DFT results

- Co2 Ir1 Ni1 in P4/mmm, no. 123, Mn at the Co position, 12.5% Mn: PBEsol+DMFT largest long-lived d-shell local moment in the paramagnetic state 3.210 μ_B, max. d-shell μ_inst 3.471 μ_B
- Co2 Sn1 Zr2 in Cmmm, no. 65, (100) face, 7.7 Å film: WC (remark: doubtful: it includes the strain energy of another functional's geometry) E_surf 1.91 J/m²
- VNi5In in P4/mmm, neutral V-on-Ni antisite (10-fold site), 28-atom cell: HISS D(E) averaged from about 0.4 eV below to about 0.4 eV above EF 0.232 states/eV per atom, DOS spin polarization near EF 5.97 %, total spin moment per cell 10.48 μ_B, max. atomic spin moment ms 2.053 μ_B
- Au1 Cu1 Si2 Y1 in I-4m2, no. 119, (100) face, 6.1 Å film: HSE06 hybrid DFT (remark: doubtful: it includes the strain energy of another functional's geometry) E_surf 1.55 J/m²
- TaAs2, (101) film, about 10 Å thick, with P for the outermost As: DFT-LDA D(E) averaged from about 0.2 eV below to about 0.2 eV above EF 0.459 states/eV per atom
- Au6 Mg1 Zr1 in C2/m, no. 12, neutral Au-on-Zr antisite, 32-atom cell, from the pure elements: TM (remark: doubtful: it includes the strain energy of another functional's geometry) E_form 2.11 eV
- Hf5MnRh4 in P4/mmm: r2SCAN meta-GGA unit-cell edge length a 3.214 Å, length of lattice vector c 16.31 Å, mass density 13.39 g/cm3, mean nearest-neighbor separation 2.777 Å, separation of the closest pair of atoms 2.731 Å
- Ca2 Cl2 Te1 in P-3m1, no. 164, (11-20) face, 9.0 Å film: DFT (PBEsol) electron affinity 2.08 eV
- Sr2InAu3Sn4 in P-4m2: HSE06 hybrid DFT D(E) averaged from about 0.4 eV below to about 0.4 eV above EF 0.227 states/eV per atom
- triclinic CaGe2O5, As at the O position (site 1 of 5), 1 in 20: DFT (PBEsol) total spin moment per cell 1 μ_B, max. atomic spin moment ms 0.303 μ_B
- vacancy-ordered double perovskite Rb2TeI6 in P4/mnc, no. 128, neutral I vacancy defect (3-fold site), 36-atom cell: r2SCAN meta-GGA computed largest Eg near the Fermi energy 0.724 eV, computed E_LUMO − E_HOMO 0.724 eV [measured: undoped Rb2TeI6 (P4/mnc): optical gap = 1.46 eV (300 K, diffuse reflectance)]
- ordered Hf0.5Ti0.5NiCuGa in P-4m2, no. 115, neutral Hf-on-Cu antisite, 32-atom cell, from the pure elements: r2SCAN meta-GGA E_form 1.58 eV
- Al2 Sc1 Si2 in P-3m1, no. 164, Mn at the Sc position, 11.1% Mn: r2SCAN meta-GGA D(E) averaged from about 0.4 eV below to about 0.4 eV above EF 0.292 states/eV per atom, DOS spin polarization near EF -2.95 %, total spin moment per cell 4.555 μ_B, max. atomic spin moment ms 4.051 μ_B
- Fe3 Ni1 Zr2 in P63/mmc, no. 194, neutral Ni vacancy defect, 36-atom cell: BEEF-vdW (remark: doubtful) D(E) averaged from about 0.4 eV below to about 0.4 eV above EF 0.981 states/eV per atom, total spin moment per cell 0.000 μ_B, max. atomic spin moment ms 1.609 μ_B
- Au1 Cu5 Sn4 in P1, no. 1, neutral Cu vacancy defect (next to 4 Cu and 6 Sn), 30-atom cell: r2SCAN meta-GGA D(E) averaged from about 0.4 eV below to about 0.4 eV above EF 0.316 states/eV per atom
- ZnTe in F-43m, P substituting for Zn, 1 in 16: r2SCAN+rVV10 energy of substitution 3.91 eV